Calculated properties

## zinc-blende CdS
r²SCANh results
remark: without LO-TO splitting
maximum zone-center phonon frequency (no LO-TO splitting): 230 cm⁻¹
experiment: CdS (F-43m): highest zone-centre phonon = 246 cm⁻¹ (film, 4.1 nm, 100 K, in situ resonant Raman)

## AgCdInS3 [Cm]
HSE06 hybrid DFT results
remark: or more
mh* in the heaviest direction (HSE06): 50 m0

## NdCd4O(BO3)3 [Cm, no. 8]
r2SCAN meta-GGA results
formation energy: -2.21 eV atom⁻¹

## MgNiIr [Imma]
r2SCAN meta-GGA results
theoretical VBM–CBM gap: 0.00 eV

## Ga2GeS [I-42d, no. 122]
r2SCAN meta-GGA results
D_calc: 4.59 g cm⁻³
energy relative to competing phases: 11 meV per atom
E_coh per atom: 3.51 eV atom⁻¹

## SrGa2S4 [Fddd, no. 70]
r²SCANh results
remark: without LO-TO splitting
maximum zone-center phonon frequency (no LO-TO splitting): 415 cm⁻¹

## NbMoGaC [P-3m1, no. 164]
phonons alone in r²SCAN, at 300 K results
electron mean free path λ at 300 K (r2SCAN, with any SOC correction): 4.2 nm
resistivity due to electron-phonon scattering at 300 K: 34.45 uOhm cm

## ScPdSn [P-62c, no. 190]
r2SCAN meta-GGA results
formation energy: -0.88 eV atom⁻¹

## YMoN2 [P-1, no. 2]
r2SCAN meta-GGA results
theoretical VBM–CBM gap: 0.55 eV

## Na3Cu2FeO6 [C2/m]
r²SCAN+U with the gap of HSE06, with independent particles results
Im(ñ) of the film at 248 nm: 1.01
film n at 248 nm: 1.45

## V5C2 [C2/m], (13-1) surface
r2SCAN meta-GGA results
surface energy: 3.00 J/m^2

## NaLaScSbO6 [Pc, no. 7]
HSE06 hybrid DFT results
theoretical VBM–CBM gap: 5.73 eV